r²SCAN predicts that ZrV2Se4 [C2/m] has a formation enthalpy of -1.24 eV atom⁻¹.
HSE06 gives ordered Ba1.875Ca0.125CuO3 [C2] a formation enthalpy of -2.01 eV atom⁻¹.
r²SCAN gives Hf5Zr2N2 [C2/m] a formation enthalpy of -0.84 eV atom⁻¹.
r²SCAN gives MnCoGa [P4/nmm] a formation enthalpy of -0.22 eV atom⁻¹.
r²SCAN gives Pd4Cu3Si [I4/mmm] a formation enthalpy of -0.32 eV atom⁻¹.
PBEsol predicts that Zr5Ge3 [P63/mcm] has a formation enthalpy of -0.88 eV atom⁻¹.
r²SCAN gives MnPd2Al4 [R-3m] a formation enthalpy of -0.64 eV atom⁻¹.
r²SCAN predicts that titanium monosilicide [P63/mmc] has a formation enthalpy of -0.44 eV atom⁻¹. Experiment gives TiSi (Pnma) a formation enthalpy of -143 kJ/mol, or -0.741 eV/atom (mass spectrometry).